| compound | space group | measured | theory | result |
|---|---|---|---|---|
| Y6C2PS3 | #12 | - | DFT (r2SCAN) | plasma frequency 3.19 eV; rms Fermi velocity 6.86 ×10⁵ m/s; resistivity times mean free path 33.8 ×10⁻¹⁶ Ω m²; lowest plasma frequency 2.98 eV; highest plasma frequency 3.38 eV; resistivity times mean free path along best axis 30.1 ×10⁻¹⁶ Ω m² |
| La3Fe2Sn4 | C2/m | - | DFT (r2SCAN) | plasma frequency 1.65 eV; rms Fermi velocity 2.29 ×10⁵ m/s; resistivity times mean free path 44.7 ×10⁻¹⁶ Ω m²; lowest plasma frequency 1.51 eV; highest plasma frequency 1.89 eV; resistivity times mean free path along best axis 36.5 ×10⁻¹⁶ Ω m² |
| Ca3Co4P4 | #217 | - | DFT (r2SCAN) | plasma frequency 2.27 eV; rms Fermi velocity 3.21 ×10⁵ m/s; resistivity times mean free path 31.8 ×10⁻¹⁶ Ω m²; spin polarisation of current 98 % |
| Sc5AgAl4 | #123 | - | DFT (r2SCAN) | plasma frequency 2.89 eV; rms Fermi velocity 3.06 ×10⁵ m/s; resistivity times mean free path 22.2 ×10⁻¹⁶ Ω m²; lowest plasma frequency 1.78 eV; highest plasma frequency 3.31 eV; resistivity times mean free path along best axis 16.7 ×10⁻¹⁶ Ω m² |
| Pd9Cu2Zn | #123 | - | DFT (r2SCAN) | plasma frequency 5.87 eV; rms Fermi velocity 4.12 ×10⁵ m/s; resistivity times mean free path 7.26 ×10⁻¹⁶ Ω m²; lowest plasma frequency 5.63 eV; highest plasma frequency 5.99 eV; resistivity times mean free path along best axis 7.05 ×10⁻¹⁶ Ω m² |
| TaCrGe | #62 | - | DFT (r2SCAN) | plasma frequency 1.56 eV; rms Fermi velocity 2.73 ×10⁵ m/s; resistivity times mean free path 56.5 ×10⁻¹⁶ Ω m²; lowest plasma frequency 1.42 eV; highest plasma frequency 1.69 eV; resistivity times mean free path along best axis 49.2 ×10⁻¹⁶ Ω m² |
| YAuAl | #189 | - | DFT (r2SCAN) | plasma frequency 3.51 eV; rms Fermi velocity 4.30 ×10⁵ m/s; resistivity times mean free path 18.9 ×10⁻¹⁶ Ω m²; lowest plasma frequency 2.85 eV; highest plasma frequency 4.56 eV; resistivity times mean free path along best axis 11.4 ×10⁻¹⁶ Ω m² |
| C40 VSi2 | #180 | plasma energy = 2.75 eV (from optical constants) | DFT (r2SCAN) | plasma frequency 2.79 eV; rms Fermi velocity 2.63 ×10⁵ m/s; resistivity times mean free path 20.1 ×10⁻¹⁶ Ω m²; lowest plasma frequency 2.32 eV; highest plasma frequency 3.54 eV; resistivity times mean free path along best axis 17.0 ×10⁻¹⁶ Ω m² |
| LaRh2SnAs | #129 | - | DFT (r2SCAN) | plasma frequency 3.45 eV; rms Fermi velocity 4.70 ×10⁵ m/s; resistivity times mean free path 20.7 ×10⁻¹⁶ Ω m²; lowest plasma frequency 2.91 eV; highest plasma frequency 3.69 eV; resistivity times mean free path along best axis 17.5 ×10⁻¹⁶ Ω m² |
| Sc2Rh6P | #225 | - | DFT (r2SCAN) | plasma frequency 4.18 eV; rms Fermi velocity 3.53 ×10⁵ m/s; resistivity times mean free path 10.6 ×10⁻¹⁶ Ω m² |
| La2RuP | Amm2 | - | DFT (r2SCAN) | plasma frequency 2.88 eV; rms Fermi velocity 3.24 ×10⁵ m/s; resistivity times mean free path 20.5 ×10⁻¹⁶ Ω m²; lowest plasma frequency 1.79 eV; highest plasma frequency 3.79 eV; resistivity times mean free path along best axis 12.8 ×10⁻¹⁶ Ω m² |
| Sc2Rh3Ge5 | #36 | - | DFT (r2SCAN) | plasma frequency 3.47 eV; rms Fermi velocity 4.68 ×10⁵ m/s; resistivity times mean free path 20.3 ×10⁻¹⁶ Ω m²; lowest plasma frequency 1.57 eV; highest plasma frequency 5.15 eV; resistivity times mean free path along best axis 9.58 ×10⁻¹⁶ Ω m² |